3R-copper aluminum oxide, +2% biaxial strain in the (10-10) plane by LDA → strain energy per atom 11.95 meV per atom, avg. in-plane stress (+ = tension) 9.630 GPa
Cd$_4$BeS$_2$Te$_3$ (space group R3m) by PET-MAD-S 1.6 (machine-learned potential) → bulk modulus B$_0$ 47 GPa
ZrZn$_6$O$_8$ (space group Fm$\bar{3}$m) by vdW-DF2 (remark: without LO-TO splitting) → highest Γ-point phonon frequency 598 1/cm
Li3SbO4 (space group P-43n) by AM05 → mean atomic volume 11.5 Å³/atom; vs lab value: Li3SbO4 (P2/c): volume = 9.49 Å³/atom (293 K, diffraction)
BaNi2SbAs (space group I4mm) by HSE06 → lowest q = 0 optical phonon frequency ν$_{opt}$ (minus sign if imaginary) -62.65 1/cm
BiLu$_2$PO$_8$ (space group C2) by r2SCAN → total (electronic + ionic) dielectric constant 15.8
SnCu$_2$Cl$_6$ (space group R3) by r2SCAN+D3(BJ) → calculated bandgap energy 1.01 eV
PbHfSr$_4$O$_8$ (space group P2/m), +4.5% shear strain between [001] and [010] by GW (G0W0 from PBEsol) → calculated smallest valence-to-conduction band gap at the same k-point 3.085 eV
Ru$_2$MoNb$_3$ (space group P4/mmm) by r2SCAN → ΔH$_f$ -0.26 eV atom⁻¹
ordered Ga$_{0.5}$Al$_{0.5}$SbS$_3$ (space group R3m) by HSE06+D3(BJ) (remark: without LO-TO splitting) → highest Γ-point phonon frequency 408 1/cm
ordered Mo$_{0.75}$W$_{0.25}$O$_3$ (space group Pm) by MVS (remark: doubtful) → direction-averaged hole mass m$_h$ (harmonic mean) 1.498 m_0
Ca$_2$O$_2$Br$_2$Cl (space group Cm) by PBEsol → mean atomic volume 22.1 Å³/atom